Calculated properties

According to PET-OMAD-S (machine-learned potential), NaCl-type scandium phosphide (remark: without LO-TO splitting) has a highest Γ-point phonon frequency of 306 cm-1.

At the DFT (PBEsol) level, monoclinic strontium carbide shows a lowest q = 0 optical phonon frequency ν_opt (minus sign if imaginary) of 53.77 cm-1.

At the DFT (PBEsol) level, ordered PtGe₀.₂₅Si₀.₇₅ [#6] (-2.4% strain applied along the [100] axis) shows a longest center-to-vertex distance in the Ge coordination polyhedron of 2.893 Å and an average Poisson strain of 0.822 %.

According to PET-OMat-S+D3(BJ) (machine-learned potential), ordered W₀.₇₅Mo₀.₂₅S₂ [#44] (biaxially strained by -2% in the (010) plane) has an E_strained − E_unstrained of 12.11 meV/atom and an average of the two in-plane principal stresses (tension taken as positive) of -5.704 GPa.

According to DFT (LDA), ordered In₀.₈Ga₀.₂As₀.₂Sb₀.₈ [#166] has an E_form of 0.0 eV atom⁻¹.

At the DFT (r2SCAN) level, ordered Sn₀.₅Si₀.₅O₂ [#216] shows a V/N of 22 A^3/atom.

At the revTPSS level, IrRhAl2 [P4/mmm] shows a DOS within ~0.2 eV of EF of 0.267 states/eV per atom and a Fermi-surface average of vF of 4.494 10⁵ m/s.

According to DFT (PBEsol), ordered PbGe₀.₅Si₀.₅ [#160] has a V/N of 30 A^3/atom.

According to DFT (PBEsol), ScCu2InO4 [C2/m] has a V/N of 13 A^3/atom.

According to DFT (r2SCAN), Lu2TaNbO8 [C2] has a hole effective mass (harmonic mean over directions) of 1.799 mₑ.

At the DFT (LDA) level, zinc-blende cadmium selenide [#216] shows a Poisson's ratio (Voigt–Reuss–Hill average) of 0.370, a longitudinal sound velocity vl (polycrystalline) of 3.710 km/s, an isotropic aggregate VS of 1.683 km/s and a Debye temperature (elastic) of 188.4 K. Experiment gives CdSe (P63mc) a Poisson's ratio of 0.37, a longitudinal speed of sound of 3.68 km/s (polycrystal, 295 K, ultrasonic pulse-echo) and a Debye temperature of 181.7 K (at 0 K). Experiment gives CdSe (hexagonal, class 6mm, P63mc) a transverse speed of sound of 1540 m/s, or 1.54 km/s (piezoelectrically stiffened shear mode v4D).

At the DFT (r2SCAN) level, Au2HgSiTe4 [I-42m] shows a V/N of 31 A^3/atom.

At the PET-OMAD-S (machine-learned potential) level, Ag5 In1 Sn2 [#25] (biaxially strained by +0.8% in the (010) plane) shows a V/N of 19 A^3/atom.

According to MACE-MPA-0 (machine-learned potential), S7 Sc2 Ti2 [#12] (remark: without LO-TO splitting) has a highest Γ-point phonon frequency of 395 cm-1.

According to PBE0@PBE, β-tridymite silica (+2.4% [11-20] uniaxial strain, lateral dimensions fixed) has a computed Eg (direct) of 7.882 eV. In the lab, unstrained SiO2 (P42/mnm) shows an optical gap of 8.75 eV (single crystal, 290 K, optical absorption threshold).

According to DFT (PBEsol), HfZrSe4 [P21/m] has a computed bandgap energy of 0.8 eV.